DFT results

KCu3Te3 (Fmmm) / r2SCAN+rVV10 / volume 26 Å³ per atom
CsCuPd2S4 (Cmmm) / DFT (r2SCAN) / volume 26 Å³ per atom
LiGaH4 (Cc), no spin / DFT (r2SCAN) / volume 14 Å³ per atom
RbPbBr3 (Cmcm) / r2SCAN+rVV10 / volume 36 Å³ per atom
Cs2CuO2 (I4/mmm) / DFT (r2SCAN) / volume 26 Å³ per atom; vs measured: volume = 23.03 Å³/atom (diffraction)
Rh9H (I4/mmm) / DFT (r2SCAN) / volume 13 Å³ per atom
Lu2SbS3Br3 (P2_1/m) / r2SCAN+D4 / volume 29 Å³ per atom
LaRhSe (P2_13) / r2SCAN+rVV10 / volume 23 Å³ per atom
ZrTiAl4 (F-43m) / DFT (r2SCAN) / volume 17 Å³ per atom
Fe4Co9 (R-3m) / DFT-PBE / volume 12 Å³ per atom
NiTeO4 (Pnc2) / r2SCAN+U / volume 11 Å³ per atom
AgF2 (Cmce) / r2SCAN+rVV10 / volume 14 Å³ per atom; vs measured: AgF2 (Pbca): volume = 13.59 Å³/atom (diffraction)
LiBe2BO4 (Pc) / DFT-PBE / volume 7 Å³ per atom
CdCr(BF4)2 (P-1) / r2SCAN+rVV10 / volume 14 Å³ per atom
NaBeN (Pnma) / r2SCAN+rVV10 / volume 12 Å³ per atom
BeB2O4 (P-42m) / DFT (r2SCAN) / volume 7 Å³ per atom
CuFeOF3 (P-1) / r2SCAN+rVV10 / volume 11 Å³ per atom
SrGaGeH (P3m1) / DFT (r2SCAN) / volume 19 Å³ per atom
Mo2Mn3Si (P63/mmc) / DFT (r2SCAN) / volume 13 Å³ per atom
Sr4MnO5 (Cmcm) / DFT (r2SCAN) / volume 16 Å³ per atom
Na3MnGaO3F2 (P3m1) / r2SCAN+U / volume 11 Å³ per atom
Bi3O3(OH)F2 (P1), no spin / DFT (r2SCAN) / volume 17 Å³ per atom
MnVO4 (Cc) / r2SCAN+U / volume 11 Å³ per atom
CsSbTe3 (P2_1/c) / r2SCAN+rVV10 / volume 40 Å³ per atom
Na2CoTcO4 (P2/m) / r2SCAN+U / volume 11 Å³ per atom
TlAgSe (P4/nmm) / r2SCAN+rVV10 / volume 25 Å³ per atom; vs measured: TlAgSe (Pnma): volume = 25.11 Å³/atom (diffraction)
ullmannite-type NiSbSe / DFT-PBE / volume 19 Å³ per atom; vs measured: volume = 18.79 Å³/atom (diffraction)
La2PtSi3 (Imm2) / DFT (r2SCAN) / volume 22 Å³ per atom
NaNi2O4 (Imma) / r2SCAN+U / volume 10 Å³ per atom
SrCa2F6 (Immm) / r2SCAN+rVV10 / volume 14 Å³ per atom
LiAsF6 (R-3) / DFT-PBE / volume 13 Å³ per atom
chalcopyrite CuAlSe2 / DFT-PBE / volume 22 Å³ per atom; vs measured: volume = 21.54 Å³/atom (diffraction)